{"formula": "AgBiS2", "sg": "C2/c", "case": "temperature: 300", "measured": "AgBiS2 (phase not stated): thermal conductivity = 0.68 W/(m K) (298 K, lattice part, n-type)", "xc": "Boltzmann equation in PET-MAD, on a structure that the potential relaxed and DFT didn't", "MLIP-BTE ⟨κ_lat⟩ at room temperature [W m⁻¹ K⁻¹]": 0.59, "lattice thermal conductivity along the most conductive direction at room temperature from the Boltzmann transport equation with a machine-learned potential [W m⁻¹ K⁻¹]": 0.68, "lowest principal lattice thermal conductivity (LTC) at room temperature from a phonon BTE calculation with a machine learning potential (MLP) [W m⁻¹ K⁻¹]": 0.49, "max-to-min anisotropy ratio of the phonon thermal conductivity at room temperature from BTE calculations with a machine-learned force field": 1.38, "isotopically pure mean κL at room temperature (MLIP, BTE) [W m⁻¹ K⁻¹]": 0.59, "average phonon broadening relative to mode frequency at room temperature from the BTE with a machine-learning force field [%]": 7.92}
{"formula": "ZrNbO3N", "sg": "P21/c", "xc": "HSE06", "computed direct band gap [eV]": 3.25, "computed energy gap including spin-orbit interaction [eV]": 3.18, "crystal density [g/cm3]": 6.13, "decomposition energy ΔEd (compound minus competing phases) [meV atom⁻¹]": 6}
{"formula": "Ta2Zn3Al14Si", "sg": "R-3m", "xc": "r2SCAN", "modulus of rigidity [GPa]": 31, "Young's modulus [GPa]": 84}
{"formula": "MgMnS2", "sg": "Pmn2_1", "xc": "r2SCAN+rVV10", "remark": "without LO-TO splitting", "ω_max(Γ) [1/cm]": 371}
{"formula": "In7AlAs8", "sg": "F-43m", "xc": "r2SCAN+rVV10", "mean atomic volume [Å³ per atom]": 27}
{"formula": "La2ZnSnO6", "sg": "P21/c", "xc": "HSE06", "formation energy per atom [eV atom⁻¹]": -2.6}
{"formula": "HgS2", "sg": "Pa-3", "xc": "r2SCAN", "formation energy per atom [eV atom⁻¹]": 0.0}
{"formula": "CdIn5S8", "sg": "F-43m", "xc": "r2SCAN+rVV10", "formation energy per atom [eV atom⁻¹]": -0.8}
{"formula": "La2ScGa5O12", "sg": "C2", "xc": "HSE06", "computed electronic band gap [eV]": 5.1}
{"formula": "Hg2In4P5Se", "sg": "Cm", "xc": "r2SCAN+rVV10", "mean atomic volume [Å³ per atom]": 26}
{"formula": "NF3", "sg": "Pa-3", "case": "element: F", "xc": "BSE on r2SCAN", "Bethe-Salpeter exciton binding energy Eb of the first F 1s absorption peak [eV]": 8.9, "linear dichroism in F K-edge XAS [Mb]": 0.00}
{"formula": "GdB3O6", "sg": "Cc", "measured": "GdB3O6 (C2/c): volume = 9.81 Å³/atom (diffraction)", "xc": "r2SCAN", "mean atomic volume [Å³ per atom]": 14}
{"formula": "KAuAl2Te3Se", "sg": "I4_1/acd", "xc": "r2SCAN", "computed electronic band gap [eV]": 1.9}
{"formula": "HfNb4C4N", "sg": "I4/mmm", "xc": "r2SCAN", "formation energy per atom [eV atom⁻¹]": -0.9}
{"formula": "B4O3N2", "sg": "C2/c", "xc": "r2SCAN+rVV10", "bulk modulus B0 [GPa]": 97}
{"formula": "Ag3AuGa4Te8", "sg": "P1", "xc": "r2SCAN+rVV10", "modulus of rigidity [GPa]": 18, "Young's modulus [GPa]": 49}